Simulation summary

With DFT-r2SCAN, we obtain for ZrScMgN<sub>3</sub> (C2/m, #12) a volume of 11.4 Å³ per atom.
With DFT-r2SCAN, we obtain for Be<sub>3</sub>Pd<sub>2</sub>Co (P-3m1, #164) a volume of 10.3 Å³ per atom.
With r2SCAN+U, we obtain for CuKCl<sub>3</sub> (Ibam, #72) a volume of 23.8 Å³ per atom. As measured, CuKCl3 (P21/c) has a volume of 24.06 Å³/atom (diffraction).
With r2SCAN+U, we obtain for Cu<sub>3</sub>BiFr<sub>2</sub>F<sub>11</sub> (Cm, #8) a volume of 17.5 Å³ per atom.
Calculations on Ga<sub>2</sub>MgSiAs<sub>4</sub> (I-42m, #121) with DFT-r2SCAN yield a volume of 23.1 Å³ per atom.
Calculations on Al<sub>12</sub>La<sub>5</sub> (Pmmm, #47) with DFT-r2SCAN yield a volume of 24.2 Å³ per atom.
With DFT-r2SCAN, we obtain for Fe<sub>2</sub>MgO<sub>4</sub> (I-43d, #220) a volume of 16.6 Å³ per atom. As measured, Fe2MgO4 (P4122) has a volume of 9.98 Å³/atom (diffraction).
With r2SCAN+rVV10, we obtain for AuTiP (C2/m, #12) a volume of 16.3 Å³ per atom.
Calculations on CuO (C2/c, #15) with r2SCAN+U yield a volume of 9.9 Å³ per atom. Experimentally, CuO (Cc) has a volume of 10.19 Å³/atom (diffraction).
Calculations on BaZnSb2O5 (P4mm) with DFT-r2SCAN yield a volume of 16.1 Å³ per atom.
Calculations on In<sub>3</sub>ScO<sub>3</sub> (Cm, #8) with DFT-r2SCAN yield a volume of 18.1 Å³ per atom.
With DFT-r2SCAN, we obtain for Ir5Bi intermetallic (P-3) a volume of 18.2 Å³ per atom.
With DFT-HSE06, we obtain for MoFe<sub>2</sub>O<sub>6</sub> (Cmc2<sub>1</sub>, #36) a volume of 14.9 Å³ per atom.
Calculations on Ti<sub>2</sub>NaGe<sub>2</sub>NOF<sub>18</sub> (P-1, #2) with DFT-r2SCAN yield a volume of 13.9 Å³ per atom.
With DFT-r2SCAN, we obtain for GaMn<sub>2</sub>MgGe<sub>2</sub> (P4mm, #99) a volume of 17.0 Å³ per atom.
Calculations on InAuSe<sub>2</sub> (P4<sub>2</sub>/m, #84) with DFT-r2SCAN yield a volume of 32.4 Å³ per atom.